1. antiperovskite Sr3PbO (Pm-3m): revTPSS formation enthalpy -1.50 eV atom⁻¹
2. CuZn4O5 (R3m): DFT-PBE formation enthalpy -1.21 eV atom⁻¹
3. WGePbO6 (P2), at 0.5 GPa: DFT-PBEsol direction-averaged hole mass m_h (harmonic mean) 2.659 m0
4. Zr2Nb3N5 (R-3m): DFT (LDA) mean density of states in a window of roughly ±0.2 eV centred on E_F 0.425 states/eV per atom
5. CoNi3Ge2Si2 (Pm): DFT-PBEsol d_min(Ge–first shell) 2.309 Å, longest Ge–neighbour distance in the first coordination sphere 2.758 Å
6. CuZnO2 (P-4m2): DFT-PBE (remark: without LO-TO splitting) highest-frequency Γ mode without LO–TO splitting 485 cm⁻¹
7. Hf2ZrC3 (I4/mmm): DFT-PBE (remark: doubtful: it includes the strain energy of another functional's geometry) formation enthalpy -0.96 eV atom⁻¹
8. ordered MoS0.5Se1.5 (P3m1): PBE+D3(BJ) V/N 19.0 A^3/atom
9. ordered Ge0.125Si0.875 (P-43m), +2% uniaxial deformation along [111], cell otherwise fixed: MACE-MPA-0 (machine-learned potential) (remark: without LO-TO splitting) highest-frequency Γ mode without LO–TO splitting 402 cm⁻¹
10. KLaHfZrO6 (F-43m): DFT-PBEsol formation enthalpy -3.19 eV atom⁻¹
11. AgIn2 (Fm-3m): DFT-r2SCAN (remark: without LO-TO splitting) highest-frequency Γ mode without LO–TO splitting 129 cm⁻¹
12. CaSrTi2O6 (Fm-3m): DFT (LDA) formation enthalpy -3.56 eV atom⁻¹
13. CaCO3 (P321): DFT-r2SCAN formation enthalpy -2.45 eV atom⁻¹ [lab value: CaCO3 (phase not stated): formation enthalpy = -1207.1 kJ/mol (298 K, polymorph not named, listed separately from calcite)]
14. wurtzite ZnO: RPBE+D3 V/N 12.5 A^3/atom [lab value: volume = 11.90 Å³/atom (293 K, diffraction)]
15. ordered Ga0.5Al0.5N (P3m1), (0001)-plane biaxial strain: -1%: PBEsol+D3(BJ) theoretical minimum direct energy gap 2.640 eV
16. ordered GeS0.2Te0.8 (I4/mmm): DFT-PBE (remark: doubtful: the gap is so narrow that the bands may be crossed or inverted) theoretical bandgap energy 0.09 eV
17. W3ReSe8 (P-6m2), +1.6% [11-20] uniaxial strain: DFT (LDA) net magnetization 0.00 Bohr magnetons per atom
18. WTaGeSi3 (P4mm): SCAN (remark: doubtful: it includes the strain energy of another functional's geometry) formation enthalpy -0.23 eV atom⁻¹
19. SnCdO2, sheet: DFT-PBEsol average distance from each atom to its closest neighbor 2.193 Å, distance between the outermost atomic planes 1.725 Å, unit-cell parameter a 4.089 Å, Cd-site bond length averaged over the 4 nearest neighbours 2.164 Å
20. YCuTe2 (P3m1): PBE0 theoretical bandgap energy 1.73 eV [lab value: YCuTe2 (low-temperature trigonal, P-3m1): band gap = 0.6 eV (ceramic)]
21. SnCdS2 (P4/mmm), +1% uniaxial strain along [100]: PET-OMAD-S (machine-learned potential) (remark: without LO-TO splitting) highest-frequency Γ mode without LO–TO splitting 197 cm⁻¹
22. Tl5Cl4I (P4/mmm): DFT-PBE mass density 6.042 g/cc, average distance from each atom to its closest neighbor 3.288 Å, unit-cell parameter a 9.352 Å, cell length c 4.055 Å, mean first-shell distance at the Tl site 3.383 Å
23. ScTeCl, sheet, uniaxial Δa/a_0 = +2%, with a the shortest lattice vector: r2SCAN+rVV10 conduction-band effective mass 0.86 m0
24. AlP (P-6m2): GFN1-xTB (tight binding) ΔE relative to the ZB phase 331.2 meV/atom